B2 RuAl (Pm-3m); LDA; stiffness matrix element C44 139.7 GPa; Poisson's ratio from the Hill-averaged bulk and shear moduli 0.280; isotropic aggregate V_P 6.908 km/s; v_t (polycrystal) 3.821 km/s; Debye characteristic temperature from elastic data 539.8 K [expt.: Poisson's ratio = 0.28 (polycrystal, experimental column of Table 8)]
Cd2Be2ZnTe5 (R3m); r²SCAN; mean atomic volume 28.7 Å³/atom
Li7VO6 (R3); GGA-PBEsol; wavenumber of the lowest-lying optical phonon at the Brillouin zone centre (negative if imaginary) 176.4 cm⁻¹; ε_∞ (isotropic average) 4.629; static refractive index n(0) averaged over directions 2.151
AlCl3, two-dimensional crystal, biaxial in-plane strain ε = -1%; PET-MAD-S 1.6+D3(BJ) (machine-learned potential); strain-induced change in total energy 1.462 meV/atom; mean normal membrane stress (tension positive) -0.626 N/m
ZrTa5C6 (P-3m1), ε_[11-20] = +2%, uniaxial; GGA-PBEsol; mean atomic volume 11.3 Å³/atom
AgLiClBr (P3m1), +3% biaxial strain in the (10-10) plane; PBE+D3(BJ); strain-induced change in total energy 3.540 meV/atom; mean in-plane stress (negative in compression) 0.795 GPa
PbCuH4 (P4/mmm); AM05; electronic density of states near the Fermi level (within about 0.2 eV) 0.205 states/eV per atom
Sc2AuSn (F-43m); r²SCAN; formation energy from the elements -0.19 eV per atom
NaNbS3 (R3c); GGA-PBEsol; mean atomic volume 21.0 Å³/atom
Mn2PBr (P3m1); rev-vdW-DF2; cell parameter a 3.870 Å; c-axis length 6.615 Å; density ρ 4.273 g/cm3; average nearest-neighbor distance ⟨d_NN⟩ 2.352 Å
HfNb2N3 (P4/mmm), at 1.5 GPa; GGA-PBEsol; mean atomic volume 10.7 Å³/atom
Au2PbPSb (Amm2), +3.6% uniaxial deformation along [010], cell otherwise fixed; GGA-PBE; electronic density of states near the Fermi level (within about 0.2 eV) 0.353 states/eV per atom
fluorite-type BaCl2; PET-MAD-S 1.6 (machine-learned potential); mean atomic volume 32.9 Å³/atom [expt.: volume = 32.95 Å³/atom (diffraction)]
Ba2Ag2PBi (P-6m2), +1.5% (11-20) biaxial strain; GGA-PBEsol; (11-20) out-of-plane strain -1.089 %
Ni6InBi (Pmm2); GGA-PBE; density ρ 10.33 g/cm3; average nearest-neighbor distance ⟨d_NN⟩ 2.562 Å; cell parameter a 4.291 Å; b lattice parameter 5.386 Å; c-axis length 4.700 Å; average nearest-neighbor distance at the 12-coordinate In site 2.692 Å
rocksalt ZrN (Fm-3m), -3% (001) biaxial strain; LDA; mean atomic volume 11.0 Å³/atom [expt.: unstrained ZrN (Fm-3m): volume = 11.99 Å³/atom (diffraction)]